Calculated properties

Measurements on unstrained CdSnO3 (ilmenite, R-3) find a band gap of 3.07 eV. When ilmenite CdSnO3 (R-3) (+2% uniaxial strain along [11-20]) is calculated with HLE16, the calculated band gap is 2.26 eV. When LaGaAsBi (C2221) (under an applied pressure of 2 GPa) is calculated with HSE06 hybrid DFT, the calculated band gap is 0.00 eV. When V4S5Se2Te (P3m1) is calculated with HSE06+D3(BJ), the calculated band gap is 0.00 eV. When TiMo7 (Cmmm) is calculated with DFT-LDA, the calculated band gap is 0.00 eV. In the lab, SmSF (P4/nmm) shows a band gap of 2.53 eV (optical absorption edge). When SmSF (P4/nmm) is calculated with HSE06 hybrid DFT (remark: doubtful), the calculated band gap is 1.05 eV. When GaB4AsSb4 (Cm) ((001) in-plane biaxial strain of -1.2%) is calculated with HSE06 hybrid DFT, the calculated band gap is 0.48 eV. When GeSe2 (amorphous, glass) is measured, the optical gap is 2.24 eV (approximate). When germanium diselenide (GeSe2) (Fdd2) is calculated with SCAN+rVV10, the calculated band gap is 1.82 eV. Measurements on unstrained MoAs2 (C2/m) find a band gap of 0 eV (a metal, no gap). When MoAs2 (Cmc21) (+2% biaxial strain in the (001) plane) is calculated with sX-LDA, the calculated band gap is 0.00 eV. We ran DFT-LDA on Ni4In3 (I4/mmm) and found that its calculated band gap is 0.00 eV. We ran PBE0-1/3 on Na2SnTe3 (Cmc21) and found that its calculated band gap is 2.87 eV. We ran HSE06 hybrid DFT on Hf2Nb3MoN6 (Amm2) ((001)-plane biaxial strain: -3%, cell clamped out of plane) and found that its calculated band gap is 0.00 eV. When MgHg3S3Te (P3m1) is calculated with HSE06 hybrid DFT, the calculated band gap is 0.00 eV. We ran vdW-DF-cx on LaLuTa2N4O2 (Fmm2) and found that its calculated band gap is 1.02 eV. When Ta2MoSi2C5 (P3m1) is calculated with HSE06 hybrid DFT, the calculated band gap is 0.00 eV. We ran HISS on MoCo4Al5 (P4/mmm) and found that its calculated band gap is 0.00 eV. When Ge3SeTe2 (Pmmn) ((100) in-plane biaxial strain of +1%) is calculated with HSE06 hybrid DFT, the calculated band gap is 0.58 eV.